{"formula": "AuCr", "sg": "P4/mmm", "xc": "PBE", "net spin moment [μB/atom]": 0.00}
{"formula": "Rb4BiSbCl12", "sg": "R-3m", "xc": "HSE06", "calculated direct gap E_g^dir [eV]": 1.22}
{"formula": "CdAuCa", "sg": "P-62m", "xc": "r2SCAN", "volume per atom [Å³ per atom]": 23.6}
{"formula": "α-GaLi₅O₄", "experiment": "volume = 9.60 Å³/atom (diffraction)", "xc": "HSE06", "volume per atom [Å³ per atom]": 9.4}
{"formula": "Cd₃Nb", "sg": "Pm-3m", "xc": "r2SCAN", "net spin moment [μB/atom]": 0.00}
{"formula": "PtPdNi₆", "sg": "P-6m2", "xc": "PBE", "net spin moment [μB/atom]": 0.61}
{"formula": "TiCs₂I₆", "sg": "Fm-3m", "xc": "PBE", "volume per atom [Å³ per atom]": 46.0}
{"formula": "Mg(SO3F)2·2H2O", "sg": "P21/c", "xc": "r2SCAN+rVV10", "density ρ [g/cm³]": 2.25, "energy above the convex hull of competing phases [meV atom⁻¹]": 22, "cohesive energy E_c [eV atom⁻¹]": 4.15}